| compound | symmetry | system | method | remark | result | experimental value |
|---|---|---|---|---|---|---|
| Bi2PbS4 | Pnma, no. 62 | - | LAK | it relaxed far from the starting structure | volume per atom 28.2 Å3/atom | volume 25.03 Å³/atom (diffraction) |
| zircon-type AsO4Y | I4_1/amd, no. 141 | structure relaxed at the r²SCAN level | DD-RSH-CAM with spin-orbit coupling | - | computed bandgap 8.15 eV | - |
| Na2Ti3O7 | P21/m | - | optB86b-vdW | without LO-TO splitting | ω_max(Γ) 886 1/cm | - |
| brucite (H2MgO2) | - | - | AM05 | without LO-TO splitting | ω_max(Γ) 3686 1/cm | highest zone-centre phonon 3697 cm⁻¹ (brucite, powder, FTIR) |
| Ba2SmInTe5 | Cmc21 | - | B3LYP | - | formation enthalpy -1.58 eV atom⁻¹ | - |
| BaFe2Se3 | Pnma, no. 62 | - | PBE0 | - | spin moment per Fe atom 3.42 μB | ordered moment 2.75 μB (for Fe, 5 K, neutron powder diffraction) |
| AlI3 | P2_1/c, no. 14 | - | r2SCAN+D4 | - | volume per atom 42.5 Å3/atom | volume 41.17 Å³/atom (diffraction) |
| NH4Cl | P-43m | - | r2SCAN | - | volume per atom 9.4 Å3/atom | - |
| szomolnokite (FeSO4·H2O) | C2/c | - | MS2 | - | spin moment per Fe atom 3.38 μB | - |
| calcite-type BFeO3 | R-3c, no. 167 | - | HSE06+D3 | D3 may have made this false; in its own antiferromagnetic order | total magnetic moment per atom 0.00 μB per atom | - |
| Au2V | Cmcm, no. 63 | - | B3LYP | in its own antiferromagnetic order | total magnetic moment per atom 0.00 μB per atom | - |
| Tl-2212 (Ba2CaCu2O8Tl2) | - | - | r2SCAN+U | in its own antiferromagnetic order | total magnetic moment per atom 0.00 μB per atom | - |
| cubic Sc2O3 | Ia-3 | - | r2SCAN | - | lattice constant a 9.832 angstrom | a = 9.845 Å (cubic) |
| NTi | - | - | LDA | - | elastic constant C33 696 GPa; elastic constant C44 178 GPa; elastic constant C66 178 GPa | C44 163 GPa (cubic) |
| rhombohedral Bi2Se3 | - | - | BEEF-vdW | - | elastic constant C33 13.5 GPa; elastic constant C44 4.3 GPa; elastic constant C66 23.3 GPa | - |
| CdEuGeS4 | Ama2, no. 40 | - | r2SCAN0 | - | computed direct band gap 3.32 eV | band gap 2.5 eV |